Computed values

Calculations on RhCu2Al3 [P4/mmm] with HSE06 yield a calculated E_g of 0.00 eV. With HSE06, we obtain for the (11-20) surface of CsInVCl6 [P312] (13.0 Å film) (remark: not the ground state) a calculated E_g of 2.40 eV. Calculations on the (11-20) surface plane of wurtzite magnesium monosulfide [No. 186] (6.0 Å thick) with HSE06 yield a calculated E_g of 4.28 eV. Calculations on the (001) surface plane of tetragonal Sr₂AlO₄ [No. 139] (6.2 Å thick) with HSE06 yield a calculated E_g of 0.00 eV. Calculations on the (110) surface plane of tetragonal Hf₂MoPd [No. 123] (4.7 Å thick) with HISS yield a calculated E_g of 0.00 eV. Calculations on the (11-20) surface plane of rhombohedral Na₂TiTeO₆ [No. 148] (10.8 Å thick) with r2SCAN yield a calculated E_g of 2.50 eV. With HSE06, we obtain for the (11-20) surface plane of hexagonal CaPtAs [No. 187] (8.4 Å thick) a calculated E_g of 0.00 eV. When bulk CaPtAs (I41md) is measured, the band gap is 0 eV (a metal, no gap). Calculations on the (11-20) surface plane of rhombohedral AuIn₄Sb [No. 166] (6.9 Å thick) with PBEsol yield a calculated E_g of 0.00 eV. Calculations on the (100) surface of Y4ScSb5 [I4/m] (14.4 Å film) with r2SCAN yield a calculated E_g of 0.00 eV. Calculations on the (001) surface of WMo6 [I4/mmm] (11.0 Å film) with optB88-vdW yield a calculated E_g of 0.00 eV. Calculations on the (010) surface of HfTi2VO8 [Immm] (9.8 Å film) with HSE06 (remark: doubtful: the run may have ended in a false, metastable or unconverged electronic or spin state) yield a calculated E_g of 0.00 eV. With r2SCAN+SOC, we obtain for the (110) surface plane of tetragonal LaY₄Al₅ [No. 123] (10.2 Å thick) a calculated E_g of 0.00 eV.